First-principles data

Within HISS, the (010) facet of Cs4RhO4 in C2/m (thickness t = 6.6 Å) is found to have a calculated band gap of 2.6 eV. Within PBEsol, the (10-10) facet of CaSn2Te3 in P-3m1 (thickness t = 15.4 Å) is found to have a calculated band gap of 0.7 eV. Within HSEsol, the (110) facet of Au5Zn2Ga2 in C2/m (thickness t = 7.8 Å) is found to have a calculated band gap of 0.0 eV. Within r2SCAN+rVV10, the (100) facet of ScMnPt2 in I4/mmm (thickness t = 8.2 Å) is found to have a calculated band gap of 0.0 eV. Within HISS, a (001)-oriented slab of Au6Ag5In (~12 Å slab cut parallel to {110} of the tetragonal parent structure, with Hg occupying the outermost Au sites) is found to have a calculated band gap of 0.0 eV. The (100) facet of KHBr2 in I4/mcm (thickness t = 10.9 Å) was studied in SCAN, where its calculated band gap equals 5.2 eV. The (110) facet of MgRhCuSn in F-43m (thickness t = 6.7 Å) was studied in r2SCAN, where its calculated band gap equals 0.0 eV. The (001) surface of Sr2SiF8 in C2/m (8.7 Å film) was studied in sX-LDA, where its calculated band gap equals 7.7 eV. TeAsI in P21/m was studied in HSE06+D3, where its calculated band gap equals 1.3 eV. The (100) facet of V5Al3 in I4/mmm (thickness t = 9.1 Å) was studied in r2SCAN, where its calculated band gap equals 0.0 eV. Within HSE06, the (11-20) facet of TiIrGe in P-6m2 (thickness t = 4.2 Å) is found to have a calculated band gap of 0.0 eV. Measurements on bulk TiIrGe (Pnma) find a band gap of 0 eV (a metal, no gap). The (100) facet of ordered Mg0.5Cd0.5S in P-4m2 (thickness t = 6.1 Å) was studied in HSE06, where its calculated band gap equals 3.2 eV. HfSbTe in Immm was studied in HSEsol, where its calculated band gap equals 0.0 eV. Within r2SCAN+D3(BJ)-ATM, the (010) facet of Sr2GeAsSb in P-1 (thickness t = 14.0 Å) is found to have a calculated band gap of 0.0 eV. Within PBEsol, the (001) facet of CeRu4Sn6 in I-42m (thickness t = 14.6 Å) is found to have a calculated band gap of 0.0 eV. The (010) facet of Sc5S6 in C2/m (thickness t = 16.3 Å) was studied in HSE06, where its calculated band gap equals 0.0 eV.